Within DFT-PBEsol, Ni2LiSi in Fm-3m is found to have a calculated E_gap of 0.00 eV. As measured, FeBaO3 (Pm-3m) has a = 3.97 Å (cubic perovskite, powder). cubic FeBaO3 was studied in DFT-PBEsol, where its a-axis length equals 3.891 Å. Within SevenNet-0+D3(BJ) (machine-learned potential), a neutral Se self-interstitial (Se_i) in Zn6S5Se in C2 (36-atom supercell, referenced to the pure elements) is found to have a formation energy of 2.26 eV. Within DFT-PBEsol, a neutral Sb vacancy (next to 2 Al and 2 Ga) in Ga2AlSb3 in Cm (36-atom cell, from the pure elements) (remark: doubtful) is found to have a formation energy of 2.78 eV. The (100) surface of Zr3TiN4 in I4/mmm (11.2 Å film) was studied in optB88-vdW, where its density of states within about 0.2 eV of the Fermi energy equals 0.391 states/eV per atom. AlV3C2 in P63/mmc was studied in DFT-r2SCAN, where its a-axis length equals 2.903 Å and its unit-cell parameter c equals 17.87 Å. Within MACE-MPA-0 (machine-learned potential), V2TaGe6 in C222 is found to have a lowest zone-center optical phonon frequency (negative if imaginary) of 102.7 cm^-1. The (010) surface of PtNi4CuAl4 in Amm2 (5.7 Å film) was studied in DFT-HSE06, where its calculated E_gap equals 0.00 eV. An ultrathin sheet of PtMn3S8 in R-3m (layer count 1) was studied in r2SCAN+rVV10, where its average nearest-neighbour interatomic distance equals 2.348 Å, its separation of the outermost nuclei along the surface normal equals 2.627 Å and its a-axis length equals 6.775 Å. Within r2SCAN+SOC, a neutral vacant In site (VIn) in Sn2In3RhSr3 in P31m (27-atom supercell, referenced to the pure elements) (remark: doubtful: it includes the strain energy of another functional's geometry) is found to have a formation energy of 1.49 eV. Within DFT-HSE06, PdCs3H5 in P4/mbm is found to have a calculated largest E_g near the Fermi energy of 3.171 eV and a calculated occupied-unoccupied gap of 3.171 eV. Within DFT-PBEsol, Ag3CuSb4S8 in Pm is found to have a heat of formation of -0.23 eV atom⁻¹. Within r2SCAN-L, a neutral vacant Ir site (VIr) in PdIr2Si2 in P4/mbm (40-atom host supercell) is found to have a density of states within about 0.4 eV of the Fermi energy of 0.347 states/eV per atom. Within HISS+SOC, the (110) surface of In6Ga2Bi in C2/m (8.5 Å film) is found to have a density of states within about 0.2 eV of the Fermi energy of 0.340 states/eV per atom. Within DFT-r2SCAN, a neutral vacant In site (VIn) (site 2 of 2) in diindium trisulfide (In2S3) in Fddd (40-atom host supercell, S-rich regime) is found to have a formation energy of 3.56 eV. The (110) surface of NbRh8 in I4/mmm (11.4 Å film) was studied in r2SCAN+SOC, where its E_surf equals 2.45 J/m^2.